r²SCAN gives spinel cadmium indium oxide ([001] axis strained uniaxially by -0.5%) (remark: without LO-TO splitting) a highest zone-center phonon of 603 cm-1.
PBEsol gives YCd5 (space group F-43m) (remark: without LO-TO splitting) a highest zone-center phonon of 207 cm-1.
PET-MAD-S 1.6 (machine-learned potential) gives tetragonal AlBAs2 (space group P-4m2, No. 115) (biaxially strained by -0.75% in the (001) plane) (remark: without LO-TO splitting) a highest zone-center phonon of 648 cm-1.
LC-ωPBE predicts that monoclinic Ag3HfF7 (space group Cm, No. 8) (remark: without LO-TO splitting) has a highest zone-center phonon of 552 cm-1.
SevenNet-l3i5+D3(BJ) (machine-learned potential) predicts that trigonal Ca2OsO6 (space group P-3, No. 147) (remark: without LO-TO splitting) has a highest zone-center phonon of 759 cm-1.
PBEsol gives α-titanium (+2.4% biaxial (10-10) strain at constant perpendicular cell length) (remark: without LO-TO splitting) a highest zone-center phonon of 149 cm-1.
PET-OMAD-S (machine-learned potential) gives orthorhombic RhPt3 (space group Pmmm, No. 47) (remark: without LO-TO splitting) a highest zone-center phonon of 210 cm-1.
HISS predicts that orthorhombic CdZn2S2Se (space group C222, No. 21) (+1.5% biaxial (001) strain at constant perpendicular cell length) (remark: without LO-TO splitting) has a highest zone-center phonon of 318 cm-1.
LDA gives tetragonal ordered Hg0.5Cd0.5Se0.75Te0.25 (space group P-4m2, No. 115) (remark: without LO-TO splitting) a highest zone-center phonon of 187 cm-1.
r²SCAN predicts that tetragonal Lu2NBi (space group P4/nmm, No. 129) (remark: without LO-TO splitting) has a highest zone-center phonon of 526 cm-1.
r²SCAN gives tetragonal CaSn2Sb (space group P4/mmm, No. 123) (-4.5% biaxial (001) strain at constant perpendicular cell length) (remark: without LO-TO splitting) a highest zone-center phonon of 217 cm-1.
HISS predicts that NaCl-type gallium monotelluride (remark: without LO-TO splitting) has a highest zone-center phonon of 62 cm-1. When GaTe (monoclinic layered, C2/m) is measured, the highest zone-centre phonon is 283 cm⁻¹ (single crystal, 300 K, micro-Raman).
SevenNet-0 (machine-learned potential) predicts that VB (space group Pnma) (remark: without LO-TO splitting) has a highest zone-center phonon of 763 cm-1.
SevenNet-0 (machine-learned potential) predicts that Mn2RhB2 (space group Cmmm) (+4.5% shear strain between [010] and [001]) (remark: without LO-TO splitting) has a highest zone-center phonon of 613 cm-1.
PBEsol predicts that Y3Zn2CdIn6 (space group C2/m) (+2% uniaxial strain along [010], other dimensions held) (remark: without LO-TO splitting) has a highest zone-center phonon of 185 cm-1.
BEEF-vdW gives cubic TiNiZnIn (space group F-43m, No. 216) (remark: without LO-TO splitting) a highest zone-center phonon of 212 cm-1.
HSE06 gives rhombohedral NiAg2In4 (space group R-3m, No. 166) (remark: without LO-TO splitting) a highest zone-center phonon of 211 cm-1.
PBEsol predicts that tetragonal ordered Mg0.25Zn0.75O (space group P-4m2, No. 115) (remark: without LO-TO splitting) has a highest zone-center phonon of 595 cm-1.
HSE06 gives tetragonal TiCuSi2 (space group P4/nmm, No. 129) (remark: without LO-TO splitting) a highest zone-center phonon of 367 cm-1.
PBEsol predicts that MgZnTe2 (space group I-42d) (+1% biaxial strain in the (110) plane) (remark: without LO-TO splitting) has a highest zone-center phonon of 253 cm-1.
r²SCAN gives RhAl3S6 (space group R-3) (remark: without LO-TO splitting) a highest zone-center phonon of 398 cm-1.
HSE06 predicts that orthorhombic WAl2 (space group Cmcm, No. 63) (at 6 GPa) (remark: without LO-TO splitting) has a highest zone-center phonon of 453 cm-1.
PET-MAD-S 1.6 (machine-learned potential) predicts that monoclinic ordered In0.25Ga0.25Al0.5Sb0.5As0.5 (space group Cm, No. 8) (remark: without LO-TO splitting) has a highest zone-center phonon of 337 cm-1.
rigid-ion Morse (force field) gives orthorhombic BaSrSnO4 (space group Cmcm, No. 63) (remark: without LO-TO splitting) a highest zone-center phonon of 835 cm-1.
r²SCAN predicts that orthorhombic ordered Hg0.2Mg0.8Se0.8Te0.2 (space group Imm2, No. 44) (remark: without LO-TO splitting) has a highest zone-center phonon of 313 cm-1.
PBEsol predicts that tetragonal ordered Cs0.5Rb0.5HI2 (space group I422, No. 97) (remark: doubtful: two programs disagree under PBEsol; without LO-TO splitting) has a highest zone-center phonon of 902 cm-1.
SOGGA predicts that tetragonal CdSiN2 (space group I-42d, No. 122) (biaxially strained by -1.2% in the (001) plane) (remark: without LO-TO splitting) has a highest zone-center phonon of 910 cm-1.
PET-OMAD-S (machine-learned potential) gives monoclinic Ge3SSe2 (space group C2/c, No. 15) (remark: without LO-TO splitting) a highest zone-center phonon of 180 cm-1.
r²SCAN predicts that hexagonal ScRbO2 (space group P6_3/mmc, No. 194) (remark: without LO-TO splitting) has a highest zone-center phonon of 611 cm-1.
r²SCAN gives GaAlN2 (space group P4/mmm) (-3% uniaxial strain along [100]) (remark: without LO-TO splitting) a highest zone-center phonon of 658 cm-1.
PBEsol predicts that orthorhombic ordered Si0.5Ge0.125Sn0.375 (space group Cmm2, No. 35) (biaxially strained by +4.5% in the (001) plane) (remark: without LO-TO splitting) has a highest zone-center phonon of 375 cm-1.
r²SCAN predicts that HgBiP (space group R3m) (remark: doubtful: it relaxed to a cell whose proportions differ from the given one's by over 8%; without LO-TO splitting) has a highest zone-center phonon of 297 cm-1.